Calculated properties

Task: estimate the WC result for zincblende zinc sulphide in F4̄3m, cubic ((111) plane strained biaxially by -1%).
Answer: lowest optical phonon at the zone centre (negative if imaginary) 288.7 cm⁻¹

Q: What does rev-vdW-DF2 give for B₂NSb in P6̄m2, hexagonal?
A: The lowest optical phonon at the zone centre (negative if imaginary) is -297.5 cm⁻¹.

Experiment gives unstrained BN (F-43m) an electronic permittivity of 4.5. Experiment gives unstrained BN (zincblende, F-43m) a refractive index of 2.117 (visible range).
Q: What does PBEsol give for w-BN in P63mc (+1% biaxial strain in the (10-10) plane)?
A: The lowest optical phonon at the zone centre (negative if imaginary) is 466.0 cm⁻¹, the mean electronic relative permittivity is 4.656 and the long-wavelength refractive index (mean over directions) is 2.158.

Q: What does r2SCAN give for barium plumbate in Imma, orthorhombic (uniaxially strained by -0.5% along [100])?
A: The lowest optical phonon at the zone centre (negative if imaginary) is 62.09 cm⁻¹.

Task: estimate the SevenNet-l3i5 (machine-learned potential) result for PdRu in P4/mmm, tetragonal.
Answer: lowest optical phonon at the zone centre (negative if imaginary) 121.4 cm⁻¹

Q: What does PBE give for Al₂CuRu in P4/mmm, tetragonal ((100) plane strained biaxially by -2%)?
A: The lowest optical phonon at the zone centre (negative if imaginary) is 140.6 cm⁻¹.

Experiment gives MgCl2 (chloromagnesite) a refractive index of 1.675 (at 589 nm, single value).
Q: What does PBE give for magnesium dichloride in P4₂/mnm, tetragonal?
A: The lowest optical phonon at the zone centre (negative if imaginary) is 37.51 cm⁻¹, the mean electronic relative permittivity is 2.971, the long-wavelength refractive index (mean over directions) is 1.724 and the birefringence (extraordinary less ordinary index) is 0.009.

Task: estimate the PET-OMat-S (machine-learned potential) result for Cu₃SbTe₄ in Pm3̄m, cubic.
Answer: lowest optical phonon at the zone centre (negative if imaginary) 40.63 cm⁻¹

Task: estimate the PBEsol result for ZnCdO₂ in P3m1, trigonal ((0001) plane strained biaxially by -2%).
Answer: lowest optical phonon at the zone centre (negative if imaginary) 56.84 cm⁻¹

Task: estimate the SevenNet-l3i5 (machine-learned potential) result for Nb₂PbSrO₆ in P4/mmm, tetragonal.
Answer: lowest optical phonon at the zone centre (negative if imaginary) 34.46 cm⁻¹

Task: estimate the PBE result for TiPbO₂Te in P4/mmm, tetragonal.
Answer: lowest optical phonon at the zone centre (negative if imaginary) -449.9 cm⁻¹

Task: estimate the PET-MAD-S 1.6+D3(BJ) (machine-learned potential) result for t-selenium.
Answer: lowest optical phonon at the zone centre (negative if imaginary) 94.36 cm⁻¹

Task: estimate the PBE result for Mo₂Nb in I4/mmm, tetragonal.
Answer: lowest optical phonon at the zone centre (negative if imaginary) 189.1 cm⁻¹

Task: estimate the PET-OMat-S (machine-learned potential) result for CrTi₂ZrC₄ in C2/m, monoclinic.
Answer: lowest optical phonon at the zone centre (negative if imaginary) 108.8 cm⁻¹

Q: What does PBEsol give for a sheet of Ge2SSe (+2% biaxial strain in its plane)?
A: The lowest optical phonon at the zone centre (negative if imaginary) is 74.30 cm⁻¹.

Q: What does PET-OMat-S (machine-learned potential) give for ZnAg₆Si in Pmm2, orthorhombic?
A: The lowest optical phonon at the zone centre (negative if imaginary) is 39.53 cm⁻¹.

Q: What does CHGNet 0.3.0 (machine-learned potential) give for Pt3Al in Pm-3m (on the lattice of Pt3In)?
A: The lowest optical phonon at the zone centre (negative if imaginary) is 31.79 cm⁻¹.

Q: What does PET-OMat-S (machine-learned potential) give for HfZrGe₂ in Immm, orthorhombic?
A: The lowest optical phonon at the zone centre (negative if imaginary) is 75.40 cm⁻¹.

Q: What does PBEsol give for hexagonal lanthana (uniaxially strained by +1.5% along [11̄00])?
A: The lowest optical phonon at the zone centre (negative if imaginary) is 103.3 cm⁻¹.

Task: estimate the MACE-MPA-0 (machine-learned potential) result for AlB2-type ScB2 in P6/mmm (-1% uniaxial strain along [1-100]).
Answer: lowest optical phonon at the zone centre (negative if imaginary) 372.8 cm⁻¹

Task: estimate the MACE-MPA-0 (machine-learned potential) result for indium(III) sulfide in R3̄c, rhombohedral (biaxially strained by +2.4% in the (0001) plane, cell otherwise fixed).
Answer: lowest optical phonon at the zone centre (negative if imaginary) 52.15 cm⁻¹

Q: What does PBEsol give for wurtzite zinc(II) selenide?
A: The lowest optical phonon at the zone centre (negative if imaginary) is 51.45 cm⁻¹.

Q: What does LDA give for zincblende gallium antimonide in F4̄3m, cubic (uniaxially strained by +3% along [111])?
A: The lowest optical phonon at the zone centre (negative if imaginary) is 216.1 cm⁻¹.

Task: estimate the PET-OMat-S (machine-learned potential) result for iridium dioxide in Pa3̄, cubic ((111) plane strained biaxially by +2%).
Answer: lowest optical phonon at the zone centre (negative if imaginary) 176.9 cm⁻¹